Computed values

PBE predicts that a Si<sub>Ti</sub>[0] center in orthorhombic TiSi (Cmmm, #65) (32-atom simulation cell) has an electronic density of states near the Fermi level (within about 0.4 eV) of 0.632 states/eV per atom. LDA gives the (100) surface of tetragonal Y<sub>2</sub>O<sub>2</sub>Te (I4/mmm, #139) (slab thickness = 9.7 Å) a work function Φ of 3.60 eV. PBEsol gives the (11-20) surface of CoAgSi4 (R-3m) (7.6 Å film) an electronic density of states near the Fermi level (within about 0.2 eV) of 0.302 states/eV per atom. r2SCAN gives a freestanding sheet of monoclinic TaMoSe<sub>4</sub> (C2/m, #12) (1-layer-thick film) a calculated E<sub>g</sub> of 0.00 eV. PBEsol gives a thin (100)-oriented layer of WIr (~11 Å thick, outermost Ir replaced by Ru) a mean NN distance of 2.650 Å, a geometric thickness (center to center of the outermost atoms) of 8.788 Å and a nearest-neighbour distance from a substitution site to the rest of the slab of 2.643 Å. PBE+D3(BJ) gives a Zn<sub>In</sub> center (site 1 of 2) in rhombohedral InSe (sublattice concentration 1/14) a lattice constant a of 4.026 Å, a length of lattice vector c of 24.41 Å, a mean dopant-site bond length (CN = 4) of 2.516 Å and a relative change in volume per atom of -1.985 %. PBEsol predicts that a Vac<sub>Si</sub>[0] center (site 3 of 5) in monoclinic Si<sub>5</sub>C<sub>3</sub> (Pm, #6) (32-atom simulation cell) has an electronic density of states near the Fermi level (within about 0.4 eV) of 0.115 states/eV per atom. r2SCAN gives a neutral Sn vacancy (3-fold site) in Sn4As3 (R-3m) (28-atom cell) an average outward relaxation of the first-neighbor shell around the defect of 0.108 Å and a greatest distance moved by any host atom of 0.322 Å. PBE gives a freestanding sheet of Hf<sub>3</sub>ZrSeS<sub>7</sub> (remark: doubtful) an electron band mass of 0.45 mₑ. PBE+D3(BJ) gives monoclinic Si<sub>5</sub>GeN<sub>8</sub> (Pm, #6) a calculated largest energy gap near the Fermi level of 3.869 eV and a calculated energy of the lowest unoccupied state relative to the highest occupied state of 3.869 eV. In experiments on bulk RuB2 (Pmmn), the band gap is 0 eV (a metal, no gap). PBEsol gives the (100) surface of orthorhombic RuB<sub>2</sub> (slab thickness = 8.5 Å) a calculated E<sub>g</sub> of 0.00 eV. LDA gives tetragonal CaFe<sub>2</sub>PAs (I4mm, #107) a min. optical phonon freq. at Γ (imag. as negative) of 193.1 cm⁻¹.